DFT results

With optB88-vdW, we obtain for SrMgAl₂ (R3m) a calculated electronic band gap of 0.00 eV.
With evGW0@r2SCAN, we obtain for TaIrSi (F4̄3m) a calculated electronic band gap of 1.18 eV.
Calculations on NiAs-type ScTe (uniaxially strained by -1% along [11̄00]) with v2-sregTM yield a calculated electronic band gap of 0.00 eV.
With LDA, we obtain for CaAg2Se2 (P-3m1) a calculated electronic band gap of 0.44 eV.
With r2SCANh, we obtain for Hf₄Ir₄BiSb₃ (P4̄3m) a calculated electronic band gap of 1.44 eV.
With HSE06, we obtain for VTi3Si2Ge2 (Pm) a calculated electronic band gap of 0.00 eV.
With MGGAC, we obtain for Pd2Co5NiGe4 (Fmm2) a calculated electronic band gap of 0.00 eV.
Calculations on NiB (Cmcm) (uniaxially strained by -4.5% along [010], zero transverse strain) with r2SCAN yield a calculated electronic band gap of 0.00 eV. Measurements on unstrained NiB (Cmcm) find a band gap of 0 eV (metallic, no gap).
Calculations on InGa₃Al₂As₆ (P3m1) with r2SCAN yield a calculated electronic band gap of 0.68 eV.
With PBEsol+D3(BJ), we obtain for Cs2NaInCl6 (Fm-3m) a calculated electronic band gap of 2.97 eV. In the lab, it shows an optical gap of 4.9 eV (powder, UV-vis absorption).
Calculations on CdGa₄Sb₄S (R3m) with r2SCAN yield a calculated electronic band gap of 0.38 eV.
With HSE06, we obtain for Ti₄Al₃ (P6/mmm) (strained +1.5% in shear between [11̄00] and [0001]) a calculated electronic band gap of 0.00 eV.
With HSE06, we obtain for In₅P₂As₂Sb (Cm) a calculated electronic band gap of 0.45 eV.
With HSE03, we obtain for PbSnSSe (R3m) a calculated electronic band gap of 0.34 eV.
Calculations on InAl3P2Sb2 (P-4m2) with GW (G0W0 from r2SCAN) yield a calculated electronic band gap of 1.87 eV.
Calculations on LiTaO₂ (P6₃/mmc) with sX-LDA yield a calculated electronic band gap of 2.34 eV.
With HSE06, we obtain for hexagonal ZnS (strained +4.5% in shear between [11̄00] and [0001]) a calculated electronic band gap of 3.27 eV. When unstrained ZnS (2H, P63mc) is measured, the band gap is 3.91 eV (2 K, gap at Gamma).
Calculations on Rb₂AgCuTe₂ (P6̄m2) (fixed K₂AgCuTe₂ cell) with GW (G0W0 from HSE06) yield a calculated electronic band gap of 1.85 eV.
Calculations on GaAl6N3As4 (R3m) (on the lattice of GaAl6N3P4) with r2SCAN yield a calculated electronic band gap of 0.00 eV.
Calculations on Al4GaN5 (Immm) (-3.6% biaxial strain in the (001) plane, other dimensions held) with revPBE0+SOC yield a calculated electronic band gap of 5.66 eV.
Calculations on LuAlSi₂O₇ (C2) with PBE0 yield a calculated electronic band gap of 7.46 eV.
With HSE06, we obtain for Cd₄SnTe₅ (R3̄m) (fixed Pb₄SnTe₅ cell) a calculated electronic band gap of 0.00 eV.
Calculations on Mg₅ZnO₆ (P6̄m2) (pressure: 4 GPa) with mBJ yield a calculated electronic band gap of 4.73 eV.
Calculations on Ba₄Li₃AgSb₄ (Imm2) with r2SCAN yield a calculated electronic band gap of 0.83 eV.
With AK13, we obtain for Rb2AgTlI4 (P2/m) (on the lattice of Rb2KTlI4) a calculated electronic band gap of 4.28 eV.
Calculations on As4Se3Te3 (Cm) with evGW@r2SCAN yield a calculated electronic band gap of 0.73 eV. In the lab, As2Se1.5Te1.5 (alloy, amorphous) shows an optical gap of 0.94 eV (optical absorption edge).
Calculations on CoPtSi2 (Pmn21) with PBEsol yield a calculated electronic band gap of 0.00 eV.
Calculations on Y₂In₂S (R3̄m) with HSE06 yield a calculated electronic band gap of 0.00 eV.
Calculations on LiCuInAlTe₄ (I4̄) with r2SCAN+SOC yield a calculated electronic band gap of 1.37 eV.
Calculations on V₃Se (Pm3̄n) (fixed Nb₃Se cell) with r2SCAN yield a calculated electronic band gap of 0.00 eV.
With HSE06+D3, we obtain for BTe (P3̄m1) (remark: doubtful: two programs disagree under rVV10) a calculated electronic band gap of 2.37 eV.
Calculations on BiSeCl (R3m) with r2SCAN+D3(BJ) yield a calculated electronic band gap of 1.64 eV.